hcp vanadium metal (No. 194); AM05; volume 13.3 Å³/atom; vs observed: V (Im-3m): volume 13.94 Å³/atom (diffraction)